Computed values

crystal & space group & system & functional & result & lab value \\
\hline
orthorhombic TiNb₂RuN₄ & Pmm2 & - & r2SCAN+SOC & volume 11 Å³ per atom & - \\
orthorhombic CuP & Cmcm & - & DFT (PBEsol) & D_calc 5.379 g/cm^3; mean nearest-neighbour (NN) spacing 2.272 Å; lattice parameter a 3.731 Å; length of lattice vector b 7.245 Å; lattice constant c 4.318 Å; ⟨d⟩ from the Cu site to its 5 NNs 2.351 Å & - \\
trigonal ZrSn₃S₇Se & P3m1 & [112̄0], [11̄00] shear strain component = +1.12% & rVV10 & calculated smallest direct gap 0.992 eV & - \\
rhombohedral Bi₄Se₃ & R3̄m & - & DFT (PBEsol) & bulk modulus B_0 42 GPa & - \\
Sr2TlInBrCl5 & P1 & - & DFT (r2SCAN) & volume 35 Å³ per atom & - \\
CuGaSe2 & P3m1 & - & DFT (PBEsol) & volume 22 Å³ per atom & CuGaSe2 (I-42d): volume = 21.76 Å³/atom (293 K, diffraction) \\
SrSb2HfO6 & R3 & - & hybrid DFT (HSE06) & minimum optical phonon frequency ω_min at the Γ point (imaginary modes negative) 19.67 cm-1 & - \\
orthorhombic CsVS₃ & C222₁ & - & DFT (r2SCAN) & minimum optical phonon frequency ω_min at the Γ point (imaginary modes negative) -84.29 cm-1 & - \\